Simulation summary

With r2SCAN+rVV10, we obtain for NaBa2Sb (Fm-3m) a volume of 38 Å³/atom.

Calculations on Nd2FeO5 (C2) with r2SCAN+U yield a volume of 14 Å³/atom.

Calculations on CaBeSiO4 (I-4) with DFT (PBE) yield a volume of 12 Å³/atom.

With r2SCAN+U, we obtain for SrFe2O4 (Cmcm) a volume of 11 Å³/atom. In experiments on SrFe2O4 (P21/c), the volume is 14.32 Å³/atom (diffraction).